Calculated properties

Within r2SCAN+SOC, BaPdCuGa in R3m is found to have a mean atomic volume of 23.3 Å3/atom.

Within PBEsol, LaEr2Tl in P4/mmm is found to have a mean atomic volume of 30.3 Å3/atom.

GaS in P6_3/mmc (NiAs-type starting geometry) was studied in rev-vdW-DF2, where its mean atomic volume equals 18.4 Å3/atom.

Mo6B2Ge in P312 was studied in PBEsol, where its mean atomic volume equals 14.7 Å3/atom.

Within N12, Co5Si in Amm2 is found to have a mean atomic volume of 10.4 Å3/atom.

HfVGe2 in Imm2 was studied in r2SCAN, where its mean atomic volume equals 17.8 Å3/atom.

Within HSE06, Mn3Pt in Pm-3m (remark: doubtful) is found to have a mean atomic volume of 16.2 Å3/atom.

BaSc2Ag3 in P4/mmm was studied in r2SCAN, where its mean atomic volume equals 23.5 Å3/atom.

InGa3Sb4 in R3m was studied in PBEsol, where its mean atomic volume equals 30.1 Å3/atom.

Within r2SCAN+rVV10, HfWSSe3 in P3m1 is found to have a mean atomic volume of 22.0 Å3/atom.

CdTl4P4S in R3m (at p = 1.5 GPa) was studied in SevenNet-l3i5 (machine-learned potential), where its mean atomic volume equals 27.3 Å3/atom.

Within PBEsol, Ag2ZnSnTe4 in I-42m is found to have a mean atomic volume of 31.2 Å3/atom.

SiSn in P6_3mc (at p = 1 GPa) was studied in LAK, where its mean atomic volume equals 28.0 Å3/atom.

ZrTe2 in C2/m was studied in PBEsol, where its mean atomic volume equals 29.2 Å3/atom.

Within PET-OMAD-S (machine-learned potential), CaTlInBr4 in Cm is found to have a mean atomic volume of 33.1 Å3/atom.

Within r2SCAN, MgCN2 in R-3m ((0001) biaxial strain, ε = -2%) is found to have a mean atomic volume of 10.5 Å3/atom.

HfSeTe in P3m1 ((0001) biaxial strain, ε = +1%) was studied in r2SCAN+D3(BJ), where its mean atomic volume equals 28.5 Å3/atom.

Within PBEsol, Ti4CN3 in Pmmm is found to have a mean atomic volume of 9.4 Å3/atom.

Within SOGGA11-X, CdHg2Te3 in Cmc2_1 is found to have a mean atomic volume of 36.2 Å3/atom.

Within r2SCAN, CdHgSe2 in R3m is found to have a mean atomic volume of 29.2 Å3/atom.

LaTaSbO in P4/nmm was studied in HSE06, where its mean atomic volume equals 21.3 Å3/atom.

Within r2SCAN, Ba4TlIn3Sb4 in Cm is found to have a mean atomic volume of 38.2 Å3/atom.

Within PET-OMAD-S (machine-learned potential), PbSi5 in Imm2 is found to have a mean atomic volume of 22.6 Å3/atom.

Within PBEsol, W3Ta2Mo7 in Immm is found to have a mean atomic volume of 15.7 Å3/atom.

Within PBEsol, TiRuIrGa in F-43m is found to have a mean atomic volume of 13.8 Å3/atom.

SbF3 in Ama2 (at p = 1.5 GPa) was studied in r2SCAN+D3(BJ), where its mean atomic volume equals 14.9 Å3/atom. As measured, SbF3 (Ama2) at ambient pressure has a volume of 16.76 Å³/atom (diffraction).

Within PBEsol, Sc2NbVSi2 in P-4m2 is found to have a mean atomic volume of 17.1 Å3/atom.

WZ AlAs (uniaxially strained by +2.4% along [0001]) was studied in GFN1-xTB (tight binding), where its mean atomic volume equals 22.0 Å3/atom. In the lab, unstrained AlAs (F-43m) shows a volume of 22.67 Å³/atom (diffraction).

KY2F7 in Cmmm was studied in PBEsol, where its mean atomic volume equals 16.8 Å3/atom.

Ge3Si2C3 in Fmm2 was studied in r2SCAN, where its mean atomic volume equals 13.4 Å3/atom.

Within LDA, CdHgS2 in P3m1 (+2.4% biaxial strain in the (0001) plane) is found to have a mean atomic volume of 24.8 Å3/atom.

inverse perovskite Sc3AlN was studied in MS1, where its mean atomic volume equals 17.4 Å3/atom.